Calculated properties

[DFT-PBEsol] Ba2MnZn2As2O2 (I4/mmm): lattice parameter along the a axis = 4.170 Å, cell parameter along the c axis = 19.09 Å [experimental value: a = 4.234 Å]
[DFT-r2SCAN] Hg2Zn2STe3 (Cm, #8), Zn-site Cd (next to 4 Te), 1 in 8: lattice parameter along the a axis = 16.25 Å, cell parameter along the b axis = 4.396 Å, cell parameter along the c axis = 7.565 Å, average distance from the impurity site to the 4 nearest atoms = 2.779 Å, relative change in mean atomic volume = 1.397 %
[DFT-r2SCAN] Ag5Bi2O6 (P-31m, #162), Ag-site Mn (3-fold site), 1 in 15: lattice parameter along the a axis = 6.022 Å, cell parameter along the c axis = 6.598 Å, average distance from the impurity site to the 3 nearest atoms = 1.701 Å, relative change in mean atomic volume = 0.409 %
[DFT-r2SCAN] Ta4GaTe4S4 (F-43m, #216): lattice parameter along the a axis = 10.89 Å, crystal density = 7.359 g/cm³, ⟨d_NN⟩ = 2.472 Å, ⟨d_NN⟩ for Te = 2.560 Å
[DFT-HSE06] ScBi3S6 (R-3, #148), S-site As (site 2 of 2), 1 in 24: lattice parameter along the a axis = 11.90 Å, cell parameter along the c axis = 13.10 Å, average distance from the impurity site to the 4 nearest atoms = 2.859 Å, relative change in mean atomic volume = 1.081 %
[DFT-r2SCAN] Hf3MnN (Cmcm): lattice parameter along the a axis = 3.261 Å, cell parameter along the b axis = 11.21 Å, cell parameter along the c axis = 8.493 Å, crystal density = 12.93 g/cm³, ⟨d_NN⟩ = 2.324 Å, average bond length from Mn to its 8 closest atoms = 2.708 Å
[DFT-r2SCAN] Ta6CrRu (I4/mmm, #139), Ru-site Fe, 1 in 4: lattice parameter along the a axis = 4.479 Å, cell parameter along the c axis = 13.16 Å, average distance from the impurity site to the 8 nearest atoms = 2.696 Å, relative change in mean atomic volume = -0.561 %
[DFT-r2SCAN] SrRh2SiGe (Cmme, #67), Si-site Sb, 1 in 6: lattice parameter along the a axis = 6.061 Å, cell parameter along the b axis = 6.061 Å, cell parameter along the c axis = 10.04 Å, average distance from the impurity site to the 5 nearest atoms = 2.628 Å, relative change in mean atomic volume = 2.170 %